First-principles data

Q: What does r2SCAN give for Zr_{Si} in alpha-quartz SiO2 (charge 0, atom: Si with 4 O at 1.60 to 1.62 Å, 3.3 Å from the defect)?
A: The net Bader charge on Si in the ground state is 3.22 e and the defect-induced change in the Bader charge on silicon is -0.01 e.

Task: estimate the HSE06 result for Ta_{Si} in beta-Si3N4 [P6_3/m, hexagonal] (charge 0, spin 1/2, about Cs symmetry, nucleus: N with 2 Si at 1.69 to 1.71 Å and 1 Ta at 1.94 Å, 1.94 Å from the atom with the most spin, mean of 2 alike).
Answer: principal component of A(¹⁴N) with the smallest absolute value 0.49 MHz, ¹⁴N A-tensor eigenvalue of intermediate magnitude -2.35 MHz, largest-magnitude principal value of the ¹⁴N hyperfine tensor -3.48 MHz and core-polarization correction to the ¹⁴N Fermi-contact hyperfine coupling 0.06 MHz

Q: What does transition-state theory on rev-vdW-DF2//r2SCAN+rVV10 give for the reaction N-H* + Hf(MeCp)2Me2 → N-Hf(MeCp)2Me* + CH4 (with that N pulled off the surface in the product's settled form, so that the unit has no bond to the surface; Hf(MeCp)2Me2 = dimethylbis(methylcyclopentadienyl)hafnium) on AlN(0001), with NH2 on three in four of the top Al atoms and NH3 on the rest (1.00 nm² cell, gas at 10 Pa) (remark: this method missed its lab check on sticking probabilities; a product has no bond to the surface, and might desorb; the polar slab has an unscreened field; the saddle covers only part of the step)?
A: The log10 of the site-normalized net reaction rate in s⁻¹ at 150 °C, with competing channels neglected is -19.3, the log10 of the site-normalized net reaction rate in s⁻¹ at 250 °C, with competing channels neglected is -16.0, the log10 of the site-normalized net reaction rate in s⁻¹ at 350 °C, with competing channels neglected is -13.8 and the log10 of the site-normalized net reaction rate in s⁻¹ at 450 °C, with competing channels neglected is -12.1.

Q: What does HSE06 give for Ca_{C} in 4H-SiC [P6_3mc, hexagonal] (on the 2b site with 4 Si neighbours at a mean 1.88 Å) (remark: a further charge may be stable; a charge may not be stable)?
A: The q_min (lowest stable charge state) is -2 e.

Q: What does ωB97M-V/C-PCM//B3LYP-D4 give for the aqueous cleavage of the Ge-H bond of Ge(GeH3)F2-H (a cluster model of germanium) by F⁻ (3 further explicit waters, etchant at 1 mol/L, associative path) (remark: this method missed its lab check)?
A: The ΔG(separated reactants → reactant complex) at 25 °C is 44.1 kJ/mol, the free-energy difference at 25 °C (first intermediate, an adduct, minus separated reactants) is 0.9 kJ/mol, the relative free energy of TS2 at 25 °C (Ge-O bond formation, separated reactants taken as zero) is 41.1 kJ/mol, the Gibbs free energy of the second intermediate (adduct) relative to the separated reactants at 25 °C is 35.4 kJ/mol, the Gibbs energy of the third transition state relative to the separated reactants (Ge-H breaks and 3 H transfers, 25 °C) is 128.7 kJ/mol and the product-complex free energy at 25 °C, referenced to the free reactants is -42.1 kJ/mol.

Q: What does PBEsol ΔSCF on r2SCAN+rVV10 geometries give for a C atom (in CH3O3S; bonded to 3 H and S) of reacted MeSO3H (split into CH3O3S (on Mo) and H (on O)) on Mo(110), with half a layer of O in threefold hollows (2×1) (coverage 0.89 per nm²) (remark: not checked against measurements; other products may be lower; the hole is probably overscreened in this small cell)?
A: The core-level C 1s binding-energy shift (relative to C bonded to 3 H and S in gaseous MeSO3H, after adding the adsorbate-free surface's work function) is -0.82 eV.

Q: What does rev-vdW-DF2//r2SCAN+rVV10 give for the removal of one surface atom as SiF3(g) on (100)-(2×1) Si0.5Ge0.5 with a single H on each dimer atom, having adsorbed 4.9 HF per nm² (1.23 nm² cell) (remark: not checked against measurements; a rebuilt layer, which a real surface needn't reach; an upper bound; one random arrangement of the alloy)?
A: The removal energy at the easiest site found, with any ligands taken from the surface is 3.01 eV.

Task: estimate the HSE06 on r2SCAN geometries result for an O atom (bonded to 1 In and 3 Zn; 2.85 Å from the defect) at an O vacancy (charge 0; the missing O was bonded to 4 Zn; nearest metals Zn at 1.5 Å, Zn at 1.8 Å, Zn at 2.0 Å, Zn at 2.4 Å and Zn at 3.2 Å) in amorphous In-Zn-O with In:Zn = 1:5 (remark: such values missed their lab check; a learned potential made the glass).
Answer: ¹⁷O quadrupole coupling C_Q (eQV_zz/h) 2.57 MHz

Task: estimate the HSE06 result for N_{i} in In4AsP3 [P-43m, cubic] (an ordered alloy, with the pure elements as reservoirs) (remark: a lower state may be missing; not checked against measurements).
Answer: defect formation energy E^f for a mid-gap Fermi level 2.54 eV, q minimizing the formation energy E_f(q) at E_F = E_g/2 above the VBM 0.00 e, formation energy (charge +1, Fermi level at VBM) 2.22 eV and formation energy (charge 0, Fermi level at VBM) 2.54 eV

Task: estimate the RPBE result for S substituting for Si at the (113) twin boundary in C54 TiSi2 (one solute atom per 0.72 nm², with a the shortest axis and c the longest) (remark: not checked against measurements; the fracture surfaces are metastable).
Answer: Δ(2γ_int) per solute atom in the Rice-Wang model, solute at its most stable site on either fracture surface (negative = embrittling) -1.46 eV

Q: What does transition-state theory on r2SCAN+rVV10 give for the reaction GeH3SiH3(g) → GeH3* + SiH3* (dissociative adsorption) at two neighbouring rebonded atoms at a step's foot (bare Si and bare Si) on otherwise hydrogen-covered silicon (001)-(2×1) surface with SB steps in the rebonded configuration (4.73 nm² cell) (remark: this method missed its lab check on barriers)?
A: The log10(rate/s⁻¹) per free site from the gas at 1 Torr, 400 °C is 2.8, the log10(rate/s⁻¹) per free site from the gas at 1 Torr, 600 °C is 2.5, the log10(rate/s⁻¹) per free site from the gas at 1 Torr, 800 °C is 2.3, the log10(rate/s⁻¹) per free site from the gas at 1 Torr, 1000 °C is 2.2, the base-10 logarithm of the rate constant (s⁻¹) at 400 °C, with the adsorbed state as the initial state is 10.9 and the base-10 logarithm of the rate constant (s⁻¹) at 600 °C, with the adsorbed state as the initial state is 11.2.

In the lab, Sr2GeN2 (Cmce) shows a = 5.441, b = 11.377, c = 12.229 Å (single crystal, 173 K, single-crystal X-ray diffraction, on the paper's own axes).
Task: estimate the r2SCAN result for Sr2GeN2 [Cmce, orthorhombic] (axes a < b < c).
Answer: lattice parameter a 5.424 Å, cell length b 11.366 Å and unit cell dimension c 12.200 Å

Q: What does LAK on r2SCAN geometries give for an In atom (bonded to 5 O at 2.02 to 2.30 Å) in amorphous oxide with a metal composition of In:Ga:Zn = 3:1:1 (defect-free, quenched sample 3) (remark: such values missed their lab check, which had only other elements; a learned potential made the glass; the sign means little, as η is near 1)?
A: The indium-115 quadrupolar coupling C_Q is -346 MHz.

Task: estimate the r2SCAN-D4/SMD//B3LYP-D4 result for the aqueous cleavage of the Si-N bond of Si(OH)2-NH in the ring Si(OH)2NH(SiH2NH)2 (a cluster model of silicon nitride) by water (3 further explicit waters, in pure water, direct path with no adduct) (remark: this method missed its lab check).
Answer: ΔG(separated reactants → reactant complex) at 25 °C 6.9 kJ/mol, G(TS) − G(separated reactants) for Si–O bond making, Si–N bond breaking and 3 H transfers at 25 °C 84.3 kJ/mol and product-complex free energy at 25 °C, referenced to the free reactants -32.9 kJ/mol

Q: What does rev-vdW-DF2 give for adsorbed HCO on Ni/Si-terminated NiSi(111)?
A: The total net Bader charge summed over the adsorbate atoms is -1.92 e, the work function shift on adsorption at 1 adsorbate per 1.16 nm² is -0.01 eV and the highest adsorbate normal-mode frequency (harmonic approximation) is 2989 1/cm.

Q: What does r2SCAN on HSE06 geometries give for a vacancy of O next to a vacancy of Si in Si2N2O [Cmc21] (charge -3, spin 1/2, about C1 symmetry, nucleus: N with 2 Si at 1.61 to 1.62 Å, 3.77 Å from the atom with the most spin)?
A: The quadrupolar coupling constant C_Q for nitrogen-14 is -1.09 MHz and the site spin magnetisation (Voronoi-cell integration) is 0.015 electrons.